First-principles data

HSE06 gives a neutral gallium-on-aluminum antisite defect (next to 4 Sb) in Ga4Al2AsSb5 (#1) (cell size N_atoms = 36) a calculated widest gap near the Fermi level of 0.571 eV and a calculated gap between filled and empty levels of 0.571 eV.

r2SCAN predicts that a slab cut parallel to the (010) plane of Cu2GeTe3 (approximately 13 Å thick, with Se on the outermost Te sites) has a calculated band gap of 0.00 eV.

r2SCAN gives Mn3N(11-20) (#187) (thickness t = 3.8 Å) (remark: doubtful) a calculated band gap of 0.00 eV.

r2SCAN predicts that a neutral indium vacancy in LiCuIn2Se4 (#121) (relative to the pure elements, supercell of 32 atoms) has a formation energy of 3.95 eV.

WC gives Ni2AsPO8 (#44) (remark: doubtful: it includes the strain energy of another functional's geometry) a formation energy of -1.24 eV per atom.

MACE-MPA-0 (machine-learned potential) predicts that ordered Ba0.5Sr0.5SnN2 (#82) has a volume of 17.9 Å³ per atom.

r2SCAN gives a cadmium substitutional on aluminum (site 4 of 4) in ordered Ga0.125Al0.875As (#38) (site fraction 1/21) a lattice constant a of 4.018 Å, a lattice constant b of 16.05 Å, a lattice constant c of 11.44 Å, a mean distance from the doped site to its 4 nearest neighbours of 2.607 Å and a change in volume per atom of 0.804 %.

PBEsol gives HfInSe2(11-20) (#160) (thickness t = 7.2 Å) a calculated band gap of 0.00 eV.

r2SCAN gives CoSb2O6 (P-31m) (remark: not the ground state) a largest spin moment on one atom of 2.738 μB. Experimentally, CoSb2O6 (P42/mnm) has an ordered moment of 3.3 μB (for Co, give or take 0.2, extrapolated to 0 K, by neutron diffraction).

r2SCAN predicts that Sn2PbP2Se6 (#147) has a calculated band gap of 0.43 eV.

rev-vdW-DF2 gives Heusler ThAu2In(110) (thickness t = 12.5 Å) a density of states within about 0.2 eV of the Fermi level of 0.599 states/eV per atom.

r²SCAN+SOC gives a neutral lanthanum vacancy in La2PdAgGe2 (#187) (cell size N_atoms = 24) a density of states within about 0.4 eV of the Fermi level of 0.738 states/eV per atom.